{"formula": "Pt₂Ta₃ZrGe₄", "sg": "P1", "xc": "r²SCAN", "a-axis lattice constant [angstrom]": 3.709, "lattice constant b [angstrom]": 5.596, "unit-cell parameter c [angstrom]": 8.829, "density [g/cc]": 12.96, "average nearest-neighbor distance [angstrom]": 2.551}
{"formula": "MnKCl₃", "sg": "Pm3̄m", "case": "(111) in-plane biaxial strain of -1%", "xc": "HSE06", "a-axis lattice constant [angstrom]": 5.022, "density [g/cc]": 2.628, "average nearest-neighbor distance [angstrom]": 2.714, "shortest Cl nearest-neighbour distance [angstrom]": 2.511, "maximum first-shell bond length around chlorine [angstrom]": 2.511, "lattice strain Δd/d_0 of the (111) planes [%]": 0.877, "lab value": "unstrained MnKCl3 (tetragonal perovskite): density = 2.67 g/cm³ (flotation in toluene)"}
{"formula": "InNi₆", "sg": "R3̄", "xc": "HSEsol", "density of states N(E) averaged over approximately E_F ± 0.2 eV [states/eV per atom]": 0.326, "spin polarisation of the electronic states near the Fermi level [%]": -22.90, "largest on-site spin moment [μB]": 0.862}
{"formula": "Cu₂EuSi₂", "sg": "I4/mmm", "case": "pressurized to 16 GPa", "xc": "PBEsol+SOC", "magnetic moment per atom [μ_B/atom]": 1.31}
{"formula": "MgSr₃Ba₄Ge₄", "sg": "Pm", "xc": "PET-OMat-S (machine-learned potential)", "K_0 [GPa]": 25}
{"formula": "AlCu₂Ti", "sg": "P4/mmm", "case": "P4/mmm ordering, 33% unlike pairs", "xc": "BEEF-vdW", "density of states N(E) averaged over approximately E_F ± 0.4 eV [states/eV per atom]": 0.639, "spin polarisation of the electronic states near the Fermi level [%]": 6.41, "largest on-site spin moment [μB]": 0.564}
{"formula": "In₂AgH₇", "sg": "R3̄m", "xc": "r²SCAN", "mean atomic volume [Å3/atom]": 11.1}
{"formula": "MgNa2SnS4", "sg": "P-42m", "case": "on the lattice of MgAg2SnS4", "xc": "rSCAN", "electron effective mass m* [m0]": 0.32}
{"formula": "Li₂CsBr₃", "sg": "P4̄m2", "xc": "r²SCAN", "formation energy per atom [eV atom⁻¹]": -1.92}
{"formula": "WScN₃", "sg": "C2/m", "xc": "HSE06", "computed E_g [eV]": 1.28}
{"formula": "Ga7Sb3As4", "sg": "R3m", "xc": "MACE-MPA-0 (machine-learned potential)", "Hill-averaged shear modulus G_H [GPa]": 25.83, "Young's modulus (Voigt–Reuss–Hill average) [GPa]": 66.39, "C11 [GPa]": 91.17, "C12 [GPa]": 32.43, "C13 [GPa]": 27.38, "C33 [GPa]": 107.5}
{"formula": "GaFeTi", "sg": "I4mm", "case": "at the lattice parameters of VFeGa", "xc": "rSCAN", "density of states N(E) averaged over approximately E_F ± 0.2 eV [states/eV per atom]": 0.867, "Fermi-surface average of v_F [10⁵ m/s]": 2.225}
{"formula": "GaRh₈", "sg": "I4/mmm", "case": "at the lattice parameters of Mn₈Ga", "xc": "r²SCAN", "average nearest-neighbor distance [angstrom]": 2.471, "average of the 12 shortest interatomic distances from the Rh site [angstrom]": 2.487}
{"formula": "SbAsSe", "sg": "P4/nmm", "xc": "PBEsol", "density [g/cc]": 6.807, "average nearest-neighbor distance [angstrom]": 2.865, "a-axis lattice constant [angstrom]": 3.919, "unit-cell parameter c [angstrom]": 8.754, "average of the 9 shortest interatomic distances from the Sb site [angstrom]": 3.017}
{"formula": "Ga₂PAs", "sg": "Cm", "xc": "HSE06", "computed E_g [eV]": 2.05, "lab value": "Ga2PAs (alloy, F-43m): band gap = 2.0 eV (300 K)"}
{"formula": "Ga₂CuTe₄", "sg": "P4̄2m", "xc": "r²SCAN", "formation energy per atom [eV atom⁻¹]": -0.30}
{"formula": "Bi₃NiCo₂La₉", "sg": "P3̄m1", "case": "+2.4% [11̄00] uniaxial strain", "xc": "r²SCAN", "E_strain [meV atom⁻¹]": -2.273, "applied uniaxial stress (σ > 0 for tension) [GPa]": -0.022}
{"formula": "PoCl₂", "sg": "Fm3̄m", "xc": "PBEsol", "formation energy per atom [eV atom⁻¹]": -0.14}
{"formula": "PbSe", "sg": "I-43m", "xc": "r²SCAN+rVV10", "absorption edge at α = 10 μm⁻¹ [eV]": 2.425, "spectral reflectance at 589 nm [%]": 21.36, "optical constant n at 589 nm": 2.719, "extinction coefficient k at 589 nm": 0.012, "optical constant n at 193 nm": 0.606, "extinction coefficient k at 193 nm": 1.824, "lab value": "PbSe (rock salt, Fm-3m): refractive index = 4.8 (300 K)"}
{"formula": "HgFeLa₂O₆", "sg": "R3̄", "case": "at the lattice parameters of La₂FeZnO₆", "xc": "r²SCAN", "density of states N(E) averaged over approximately E_F ± 0.2 eV [states/eV per atom]": 0.646, "spin polarisation of the electronic states near the Fermi level [%]": -55.32, "largest on-site spin moment [μB]": 2.558}
{"formula": "Y₂SrF₈", "sg": "P4/mmm", "xc": "r²SCAN", "remark": "doubtful", "reciprocal of the direction-averaged inverse hole effective mass [m0]": 2.728}
{"formula": "Be₂Cd₃Se₃Te₂", "sg": "R3m", "case": "pressurized to 4 GPa", "xc": "PBEsol", "density of states N(E) averaged over approximately E_F ± 0.2 eV [states/eV per atom]": 0.240}
{"formula": "CoNb₂Si₃", "sg": "Cmmm", "xc": "PET-OMat-S (machine-learned potential)", "K_0 [GPa]": 157}
{"formula": "PtCoSe₄", "sg": "P2/m", "xc": "r²SCAN", "density of states N(E) averaged over approximately E_F ± 0.4 eV [states/eV per atom]": 0.349}